DFT results

| compound | symmetry | case | theory | remark | result | measured |
|---|---|---|---|---|---|---|
| ZrS2I2 | C2/m | two-dimensional crystal, 4-layer stack | HSE06+D3 | - | CBM depth below vacuum 4.34 eV | - |
| Ti2Ir2Co2ZnGa | P-4m2 | - | GGA-PBEsol | - | near-Fermi-level density of states (DOS, window half-width ≈ 0.4 eV) 0.471 states/eV per atom; DOS spin polarization near E_F 37.70 %; largest atomic spin magnetic moment 0.568 μB | - |
| hexagonal WC | - | - | MS2 | - | near-Fermi-level density of states (DOS, window half-width ≈ 0.4 eV) 0.154 states/eV per atom | - |
| Ta3V2S8 | C2/m | - | HSE06 | - | largest atomic spin magnetic moment 2.199 μB | - |
| Ir2RhAl3 | P4/mmm | neutral aluminum-on-iridium antisite, 24-atom supercell, referenced to the pure elements | rev-vdW-DF2 | doubtful: it includes the strain energy of another functional's geometry | formation enthalpy 2.53 eV | - |
| ScRh2Ni | P4/mmm | iridium-for-rhodium substitution, 1 out of 16 | r²SCAN | - | near-Fermi-level density of states (DOS, window half-width ≈ 0.4 eV) 0.982 states/eV per atom | - |
| Ba2YO3F | P4/nmm | - | GGA-PBEsol | - | electron effective mass m* 0.70 m_e | - |
| (010) Cu2CdGeS3Se surface | Cm | 3.9 Å thick | GGA-PBEsol | - | calculated E_gap 1.62 eV | - |
| (11-20) LuScO2 surface | R-3m | 3.5 Å thick | r²SCAN | - | surface energy γ 1.12 J m-2 | - |
| ordered MgSe0.5Te0.5 | P4/mmm | - | r²SCAN | - | calculated E_gap 1.31 eV | - |
| double perovskite Ca2FeOsO6 | P2_1/c | - | r²SCAN | - | lattice constant a 5.391 angstrom; b-axis lattice constant 5.531 angstrom; cell parameter along the c axis 9.382 angstrom; mass per unit volume 6.122 g cm⁻³; average distance from each atom to its closest neighbor 2.042 angstrom; β (conventional cell) 125.0 ° | a = 5.393, b = 5.508 Å (on the paper's own axes) |
| CaSeO3 | P2_1/c | indium-for-selenium substitution, 1 out of 8 | GGA-PBEsol | - | substitutional energy 1.64 eV | - |
| hexagonal ZrO | P-62m | scandium-for-zirconium substitution (6-fold site), 11.1% Sc substitution | r²SCAN | - | near-Fermi-level density of states (DOS, window half-width ≈ 0.4 eV) 0.189 states/eV per atom | - |
| Zr5TaSi4 | P4/m | neutral H interstitial, 30-atom cell | r2SCAN+SOC | - | near-Fermi-level density of states (DOS, window half-width ≈ 0.4 eV) 0.519 states/eV per atom | - |
| Ba2ZrFeO6 | I4/mmm | neutral nitrogen interstitial, supercell size: 30 atoms | GAM | - | near-Fermi-level density of states (DOS, window half-width ≈ 0.4 eV) 0.158 states/eV per atom; DOS spin polarization near E_F 42.44 %; net spin magnetic moment per cell 13.12 μB; largest atomic spin magnetic moment 3.920 μB | - |
| Mn5Fe2Ni3 | Cmmm | - | r²SCAN | doubtful: this method may have relaxed the cell to another structure than the given one | lowest optical-branch frequency at the BZ center (negative for an imaginary mode) 76.90 cm⁻¹ | - |
| (101) HfTi2Al4 surface | I4/mmm | 8.3 Å thick | HISS | doubtful: it includes the strain energy of another functional's geometry | surface energy γ 1.95 J m-2 | - |
| Sc2FePt | - | (110) film, about 11 Å thick, with Co for the outermost Fe | GGA-PBEsol | - | workfunction 3.96 eV | - |
| Zr8SnSi3Ge4 | Cm | - | PET-OMat-S (machine-learned potential) | - | mean atomic volume 19.1 Å³/atom | - |
| (11-20) ScZrN2 surface | R-3m | 6.4 Å thick | r²SCAN | - | workfunction 2.63 eV | - |
| Ca3InGa | - | film with its surfaces parallel to the (001) planes, t_film ≈ 8 Å, surface ∥ parent {110}_tet, Ba replacing the outermost Ca | LDA | - | workfunction 2.63 eV | - |
| Ba2CuO3 | Immm | zinc-for-copper substitution, 1 out of 5 | r²SCAN | - | substitutional energy -0.82 eV | - |
| Mg2Ir3Sb | - | film with its surfaces parallel to the (10-10) planes, ~8 Å thick, indexed on the ordered crystal's axes, outermost Mg replaced by Zn | HSE06 | - | calculated E_gap 0.00 eV | - |
| TaSn4S7Se3 | P3m1 | - | r2SCAN+D3(BJ)-ATM | - | near-Fermi-level density of states (DOS, window half-width ≈ 0.4 eV) 0.174 states/eV per atom | - |
| ordered MgRh2Sn0.5Ge0.5 | P4/mmm | neutral oxygen interstitial, supercell size: 32 atoms | AM05 | - | near-Fermi-level density of states (DOS, window half-width ≈ 0.4 eV) 0.343 states/eV per atom | - |
| Ga7NAs6 | I-4m2 | - | r²SCAN | - | calculated maximum gap around the Fermi energy 0.516 eV; calculated HOMO-LUMO gap 0.516 eV | - |
| V2IrTe6 | C2/m | (110) surface, 7.7 Å film | HSEsol | doubtful: it includes the strain energy of another functional's geometry | surface energy γ 0.91 J m-2 | - |
| Nb3Mo3Al2C4 | P3m1 | neutral Mo vacancy (site 1 of 3), 48-atom cell, from the pure elements | GGA-PBEsol | - | formation enthalpy 1.26 eV | - |
| Ru2NiB2 | P4/mbm | platinum-for-nickel substitution, 1 out of 8 | rMS-RPBEl | doubtful: it includes the strain energy of another functional's geometry | substitutional energy 0.81 eV | - |
| (001) VMo11 surface | Immm | 19.8 Å thick | HSE06 | doubtful: it includes the strain energy of another functional's geometry | surface energy γ 3.24 J m-2 | - |
| SrCaMgP2 | - | (110) film, about 8 Å thick (on the ordered crystal's own axes), with Ba for the outermost Ca | HISS | - | ionization potential (IP) 2.70 eV | - |
| ordered TaW0.8Mo0.2 | P4/mmm | - | rev-vdW-DF2 | - | near-Fermi-level density of states (DOS, window half-width ≈ 0.2 eV) 0.703 states/eV per atom | - |